[the Hubbard-I limit (on PBEsol, with multiplets scaled to measurement)] Heusler SmCu₂In: height of the empty 4f level above the Fermi level = 1.53 eV, valence of the lanthanide in the Hubbard-I limit = 3